Calculated properties

SevenNet-l3i5 (machine-learned potential) gives F3 Tl1 Yb1 [Pm-3m] a bulk modulus of 56 GPa.
SevenNet-0 (machine-learned potential) predicts that SrBiPO6 [P312] has a bulk modulus of 90 GPa.
PET-OMat-S (machine-learned potential) gives Bi4 Cd3 Mg1 Nb4 [Amm2] a bulk modulus of 65 GPa.
r²SCAN predicts that Gd3 O1 Zn1 [R-3m] (with the lattice vectors of MgGd3O) has a bulk modulus of 59 GPa.
r²SCAN predicts that Ta1 V4 W4 [I4/mmm] has a bulk modulus of 247 GPa.
MACE-MPA-0 (machine-learned potential) gives Co1 Fe3 Ni4 [I4/mmm] a bulk modulus of 196 GPa.
PET-OMAD-S (machine-learned potential) predicts that GeSc2S4 [Cmme] has a bulk modulus of 70 GPa.
r²SCAN predicts that ScAgGe2 [P4/nmm] has a bulk modulus of 91 GPa.
r²SCAN predicts that As1 Mn1 Nb1 [P-62m] (remark: not the ground state; doubtful) has a bulk modulus of 136 GPa.
GGA-PBEsol predicts that Ag4 Ca2 Ge3 Sc1 [P-4m2] has a bulk modulus of 73 GPa.
PET-OMat-S (machine-learned potential) gives CuNi2VS4 [P-42m] a bulk modulus of 41 GPa.
GFN1-xTB (tight binding) gives Ag9 Li1 [Pmmm] a bulk modulus of 80 GPa.
GGA-PBEsol gives Ag8Sn [I4/mmm] a bulk modulus of 111 GPa.
MACE-MPA-0 (machine-learned potential) gives Cd2 S1 Se4 Zn3 [R3m] a bulk modulus of 51 GPa.
optPBE-vdW predicts that Cd4 S1 Se1 Te2 [Aem2] has a bulk modulus of 41 GPa.
rev-vdW-DF2 predicts that Bi1 Cl1 Te1 [P3m1] has a bulk modulus of 23 GPa. Experimentally, Bi1 Cl1 Te1 (hexagonal layered low-pressure phase, P63mc) has a bulk modulus of 29 GPa (high-pressure powder XRD).